PbSiC2 (space group P3m1) / DFT-LDA / formation energy 0.81 eV/atom
YSc2Ga2N5 (space group Imm2) / r²SCAN+D3(BJ) / hole mass (harmonic mean over directions) 0.441 m_e
SrBaPb2S6 (space group I-42m) / revTPSS (remark: doubtful) / density of states within about 0.2 eV of the Fermi level 0.042 states/eV per atom
C11b WSi2, -0.5% biaxial strain in the (100) plane / revPBE / density of states within about 0.2 eV of the Fermi level 0.088 states/eV per atom / energy relative to the unstrained cell 1.115 meV/atom / mean in-plane stress, positive in tension -2.633 GPa
TiSi2O6 (space group C222), P2 order with 33% unlike pairs / DFT (PBE) (remark: doubtful: it includes the strain energy of another functional's geometry) / formation energy -2.75 eV/atom
B2 NiAl (space group Pm-3m), +0.8% biaxial strain in the (110) plane / EAM (force field) / volume 11.5 Å³/atom [lab value: unstrained NiAl (Pm-3m): volume = 11.96 Å³/atom (diffraction)]
trigonal Te (space group P3221) / DFT-LDA / volume 31.0 Å³/atom [lab value: volume = 33.77 Å³/atom (diffraction)]
V2O5 (space group Pbam) / DFT (PBEsol) / formation energy -2.31 eV/atom [lab value: V2O5 (Pmmn): formation enthalpy = -1551 kJ/mol (powder, 298 K, standard enthalpy quoted from the CRC Handbook)]
ScInO3 (space group P63/mmc) / HSE03 / calculated band gap 3.69 eV
TiMoN (space group P3m1) / SevenNet-l3i5 (machine-learned potential) (remark: without LO-TO splitting) / highest zone-center phonon 542 cm-1
SnGe5Si2 (space group P3m1), -1.5% uniaxial strain along [0001] / RPBE / density of states within about 0.2 eV of the Fermi level 0.064 states/eV per atom
y-Y2Si2O7, +1% uniaxial strain along [100] / DFT (PBEsol) / lattice constant a 5.083 Å / lattice constant b 8.004 Å / lattice constant c 7.321 Å / density 4.083 g/cm³ / mean distance to the nearest neighbour 1.730 Å / shortest distance from O to its first shell of neighbours 1.615 Å [lab value: Y2Si2O7 (P21/m): a = 5.036, b = 8.065, c = 7.327 Å (single crystal, single-crystal X-ray diffraction, on the paper's own axes); unstrained Y2Si2O7 (phase not stated): density = 4.06 g/cm³]